Computed values

At the MACE-MPA-0 (machine-learned potential) level, monoclinic PtAgAu₂ (P2/m) shows a heat of formation of 0.00 eV atom⁻¹.
At the PET-OMat-S (machine-learned potential) level, Zr3Nb3SnSb (R3) (+3.38% shear strain between [1-100] and [0001]) shows an energy difference ΔE with respect to the unstrained lattice of 3.025 meV/atom and a tangential stress of 1.381 GPa.
According to DFT (PBE), Mn2NbMoO8 (Pm) has a volume per atom of 11.1 Å³ per atom.
At the RPBE+D3 level, Cs6AuCuO2 (P-6m2) shows a computed Eg (direct) of 1.657 eV.
According to PET-MAD-S 1.6 (machine-learned potential), rhombohedral Cd₂Sn₂SSe₃ (R3m) (+2% biaxial strain in the (10-10) plane, other dimensions held) has an energy difference ΔE with respect to the unstrained lattice of 7.373 meV/atom and a mean in-plane stress (negative in compression) of 1.927 GPa.
According to DFT (PBE), tetragonal La₂ScInO₆ (P4/mmm) has an electron effective mass m* of 1.13 m0.
According to DFT (PBE), cubic boron arsenide (F4̄3m) (remark: without LO-TO splitting) has a highest phonon wavenumber at q = 0 (without LO–TO splitting) of 679 cm-1. Experimentally, it has a highest zone-centre phonon of 697.7 cm⁻¹ (zinc blende, single crystal, Raman spectroscopy).
At the MACE-MPA-0 (machine-learned potential) level, Sb2CuSn (Fm-3m) (remark: doubtful: the cell is unstable against strain in DFT) shows an elastic tensor component C11 of 46.32 GPa, an elastic tensor component C12 of 63.28 GPa and an elastic tensor component C44 of -34.84 GPa.
At the DFT (PBE) level, tetragonal PZT 50/50 (P4mm) shows a heat of formation of -2.43 eV atom⁻¹.
According to DFT (PBEsol), D022 NbAl3 (I4/mmm) (+0.75% biaxial strain in the (001) plane) (remark: without LO-TO splitting) has a highest phonon wavenumber at q = 0 (without LO–TO splitting) of 349 cm-1.
According to PET-MAD-S 1.6 (machine-learned potential), wurtzite AlN (P63mc) (-1% uniaxial strain along [0001]) has an energy difference ΔE with respect to the unstrained lattice of 1.025 meV/atom and a tension-positive uniaxial stress of -3.127 GPa.
At the SCAN level, trigonal SnSi₃C₂Ge₂ (P3m1) shows an electronic density of states near the Fermi level (within about 0.2 eV) of 0.178 states/eV per atom.